Task: estimate the DFT (PBEsol) result for TaNb₂GeO₈ (space group Pmm2).
Answer: ρ_calc 7.476 g/cc, nearest-neighbor distance averaged over all atoms 2.046 Å, a 3.483 Å, cell parameter along the b axis 3.507 Å, c 10.32 Å and average distance from the Nb site to its 4 nearest neighbors 2.037 Å

Task: estimate the MACE-MPA-0 (machine-learned potential) result for Al₂PSb (space group R3m) (at 0.5 GPa) (remark: without LO-TO splitting).
Answer: top zone-centre optical mode 412 cm^-1

Q: What does DFT (PBE) give for AlCuCo (space group F4̄3m) (+1.5% biaxial strain in the (111) plane)?
A: The calculated band gap is 0.0 eV.

Q: What does r2SCAN meta-GGA give for monoclinic HfO2 (space group P21/c) (-1.5% biaxial strain in the (001) plane) (remark: doubtful)?
A: The harmonic mean of the directional hole effective masses is 2.887 m₀ and the strain energy per atom is 7.487 meV atom⁻¹.

Task: estimate the DFT-LDA result for Zn₂VSc (space group P4/mmm) (spins alternating (001) planes).
Answer: electronic density of states near the Fermi level (within about 0.4 eV) 1.020 states/eV per atom and highest spin magnetic moment among all atomic sites 0.673 μ_B

Q: What does DFT (PBE) give for AlBi₂ScO₆ (space group R3)?
A: The ΔEf is -2.2 eV per atom.

Task: estimate the GFN1-xTB (tight binding) result for MoSi₇C₈ (space group R3m) (at 4 GPa).
Answer: electronic density of states near the Fermi level (within about 0.4 eV) 0.194 states/eV per atom

Task: estimate the DFT (PBE) result for Al₂NiNb (space group I4̄m2).
Answer: ΔEf -0.3 eV per atom

Task: estimate the r2SCAN meta-GGA result for C15 Pt₂La (space group Fd3̄m).
Answer: ρ_calc 14.69 g/cc, nearest-neighbor distance averaged over all atoms 2.924 Å, a 7.822 Å and average distance from the Pt site to its 6 nearest neighbors 2.765 Å
Measurements on Pt2La (Fd-3m) find a = 7.776 Å (C15).

Q: What does DFT (PBEsol) give for La2Al3Pb (space group Pmm2)?
A: The volume is 26 A^3/atom.

Task: estimate the DFT (PBE) result for ScZrCo4 (space group F-43m).
Answer: electronic density of states near the Fermi level (within about 0.2 eV) 1.055 states/eV per atom

Task: estimate the r²SCAN+D3(BJ) result for diantimony trisulfide (space group C2/m) (-1.5% biaxial strain in the (001) plane).
Answer: volume 25 A^3/atom
In experiments on unstrained Sb2S3 (Pnma), the volume is 24.37 Å³/atom (diffraction).